Simulation summary

Formula; Space group; System; Method; Remark; net magnetization [μB/atom]; experimental value
β-cobalt metal; -; (110) facet, slab thickness = 3.7 Å; PBE; -; 1.80; -
InAsCrO6; P312, trigonal; -; PW91; -; 0.22; -
MnFe2; Cmmm; (010) surface, 6.0 Å film; PBE; doubtful; 1.91; -
TaAl12; -; (001)-oriented film, about 8 Å thick, with titanium in place of the outermost aluminum; PW91; -; 0.22; -
YTiSi; P4/nmm, tetragonal; (100) facet, slab thickness = 10.1 Å; r2SCAN; doubtful; 0.30; -
CoCu3; P4/mmm; -; PBEsol; -; 0.41; -
Ti2CrN3; Immm, orthorhombic; (010) facet, slab thickness = 6.3 Å; PBE; -; 0.38; -
MnReGe2; P2_1, monoclinic; (001) facet, slab thickness = 9.6 Å; r2SCAN; -; 0.57; -
LaCo4Zn; P-6m2, hexagonal; -; PBEsol; -; 0.77; -
VSnSe4; P2/m; -; LDA; -; 0.11; -
EuGa4; I4/mmm, tetragonal; -; r2SCAN; -; 1.38; saturation moment per atom 1.4 μB (BaAl4-type tetragonal, single crystal, in a saturating field, 2 K, isothermal magnetisation)
Ti3VCo8Sn4; Pm-3m, cubic; -; PBEsol; doubtful: the smearing may have much effect on the result; 0.55; -
Heusler MnCo2Sb; Fm-3m; -; LDA; -; 1.49; -
cerium monosilicide; Pnma, orthorhombic; (010) facet, slab thickness = 5.8 Å; PBEsol; -; 0.51; -
LaMnSi; P4/nmm, tetragonal; (100) facet, slab thickness = 8.0 Å; rVV10; -; 0.59; -
Co2Ni3Cu2; R3m; (11-20) surface, 5.0 Å film; PBE; -; 0.80; -